Simulation summary

CdSbSe<sub>3</sub>, free-standing 2D crystal by PBE0@PBE -> calculated largest gap near E<sub>F</sub> 2.494 eV, calculated occupied-unoccupied gap 2.494 eV
hexagonal La<sub>2</sub>O<sub>3</sub> (space group P-3m1, No. 164), As on the O site (4-fold site), substituted fraction x = 1/18 by hybrid DFT (HSE06) -> calculated largest gap near E<sub>F</sub> 2.722 eV, calculated occupied-unoccupied gap 0.000 eV, total magnetic moment per cell 1 μ_B, largest atomic spin magnetic moment 0.475 μ_B [observed: undoped La2O3 (P-3m1): band gap = 6.0 eV (approximate)]
ordered Mg<sub>0.5</sub>Zn<sub>0.5</sub>O (space group P-4m2, No. 115), Cu on the Mg site, substituted fraction x = 1/8 by optB88-vdW -> calculated largest gap near E<sub>F</sub> 1.058 eV, calculated occupied-unoccupied gap 0.117 eV [observed: Mg0.5Zn0.5O (alloy): band gap = 4.5 eV (film, metastable solid solution)]
Cs<sub>2</sub>S<sub>3</sub> (space group Cmc2<sub>1</sub>, No. 36), As on the S site (7-fold site), 5.56% As substitution by PBEsol0 (remark: doubtful) -> calculated largest gap near E<sub>F</sub> 2.278 eV
2H-MoS<sub>2</sub>, Te on the S site, substituted fraction x = 1/16 by HSE06@PBE -> calculated largest gap near E<sub>F</sub> 1.197 eV, calculated occupied-unoccupied gap 1.197 eV
inverse spinel Ga<sub>2</sub>MgO<sub>4</sub> (space group Imma, No. 74) by PBE0@PBE -> calculated largest gap near E<sub>F</sub> 5.157 eV, calculated occupied-unoccupied gap 5.157 eV
HfO<sub>15</sub>Pb<sub>5</sub>Ti<sub>4</sub> (space group Cm, No. 8) by r²SCAN+rVV10 -> calculated largest gap near E<sub>F</sub> 2.233 eV, calculated occupied-unoccupied gap 2.233 eV
GeSi3O8 (space group C2/m) by PBE+D3(BJ) -> calculated largest gap near E<sub>F</sub> 4.012 eV, calculated occupied-unoccupied gap 4.012 eV
wurtzite AlN, Sn on the Al site, substituted fraction x = 1/18 by HSEsol -> calculated largest gap near E<sub>F</sub> 3.353 eV, calculated occupied-unoccupied gap 0.523 eV, total magnetic moment per cell 0.981 μ_B, largest atomic spin magnetic moment 0.193 μ_B [observed: undoped AlN (wurtzite, P63mc): band gap = 6.2 eV (300 K, direct)]
Al<sub>3</sub>As<sub>2</sub>InP<sub>2</sub> (space group Pm, No. 6), Sn on the P site (next to 3 Al and 1 In), biaxial ε<sub>∥</sub> = +2.4% in (001) (parent hex. {0001}), 1/8 substitution by DFT (LDA) -> calculated largest gap near E<sub>F</sub> 0.691 eV, calculated occupied-unoccupied gap 0.000 eV
TiSi3C4 (space group P-4m2), Hf substituting for Ti, 1 in 4 by HSEsol -> calculated largest gap near E<sub>F</sub> 1.726 eV, calculated occupied-unoccupied gap 1.726 eV
S<sub>4</sub>Se<sub>2</sub>Sn<sub>3</sub> (space group P-3m1, No. 164), Al on the Sn site (next to 6 S), substituted fraction x = 1/12 by DFT (LDA) -> calculated largest gap near E<sub>F</sub> 0.513 eV, calculated occupied-unoccupied gap 0.000 eV
KO<sub>3</sub>Pd<sub>2</sub> (space group R-3m, No. 166), Ba on the K site, substituted fraction x = 1/8 by hybrid DFT (HSE06) (remark: doubtful) -> calculated largest gap near E<sub>F</sub> 1.135 eV
CaCd<sub>2</sub>P<sub>2</sub> (space group P-3m1, No. 164) by HSE03 -> calculated largest gap near E<sub>F</sub> 1.589 eV, calculated occupied-unoccupied gap 1.589 eV [observed: band gap = 1.58 eV (powder, photoluminescence)]
Ga3Al5N8 (space group P3m1), Pb substituting for Ga (site 2 of 3), 16.7% Pb by DFT (PBEsol) (remark: doubtful: the moment doesn't fit the electron count, so bands are partly filled on this k-mesh) -> calculated largest gap near E<sub>F</sub> 0.341 eV, calculated occupied-unoccupied gap 0.000 eV
K<sub>2</sub>PtS<sub>2</sub> (space group C2/m, No. 12), Cu on the Pt site, substituted fraction x = 1/7 by HSEsol (remark: doubtful) -> calculated largest gap near E<sub>F</sub> 1.622 eV
SrPb3S2Se2 (space group R-3m), Ba substituting for Sr, 1 in 4 by hybrid DFT (HSE06) -> calculated largest gap near E<sub>F</sub> 1.250 eV, calculated occupied-unoccupied gap 1.250 eV
AgBa<sub>2</sub>Cu<sub>2</sub>NaO<sub>4</sub> (space group P-1, No. 2), Zn on the Cu site (6-fold site), substituted fraction x = 1/6 by DFT (PBE) -> calculated largest gap near E<sub>F</sub> 1.321 eV, calculated occupied-unoccupied gap 0.000 eV
O<sub>2</sub>Sn (space group I-42d, No. 122), neutral vacancy on the Sn sublattice, supercell size: 24 atoms by DFT (PBE) -> calculated largest gap near E<sub>F</sub> 0.989 eV, calculated occupied-unoccupied gap 0.989 eV [observed: O2Sn (P42/mnm): band gap = 3.7 eV (n-type)]
ordered Si<sub>0.5</sub>Ge<sub>0.5</sub> (space group P3m1, No. 156), neutral vacancy on the Si sublattice, supercell size: 36 atoms by hybrid DFT (HSE06) (remark: doubtful: the step to a band edge, which was taken from another method's bands, may not hold here) -> calculated largest gap near E<sub>F</sub> 0.257 eV, calculated occupied-unoccupied gap 0.000 eV [observed: Si0.5Ge0.5 (alloy, amorphous): optical gap = 1.45 eV (film, hydrogenated a-Si,Ge:H, about 50 at.% Ge, glow discharge, Tauc plot)]
ordered PbS<sub>0.5</sub>Se<sub>0.5</sub> (space group R-3m, No. 166) by DFT (r2SCAN) -> calculated largest gap near E<sub>F</sub> 0.650 eV, calculated occupied-unoccupied gap 0.650 eV [observed: PbS0.5Se0.5 (alloy, Fm-3m): band gap = 0.33 eV (300 K)]
SnSi4C5 (space group P3m1) by DFT (r2SCAN) -> calculated largest gap near E<sub>F</sub> 1.278 eV, calculated occupied-unoccupied gap 1.278 eV
Sc2Au2SnGe (space group P-4m2), Zr substituting for Sc (site 2 of 2), 1 in 8 by DFT (PBEsol) -> calculated largest gap near E<sub>F</sub> 0.283 eV, calculated occupied-unoccupied gap 0.000 eV
HfS2, sheet by DFT (PBEsol) -> calculated largest gap near E<sub>F</sub> 1.148 eV, calculated occupied-unoccupied gap 1.148 eV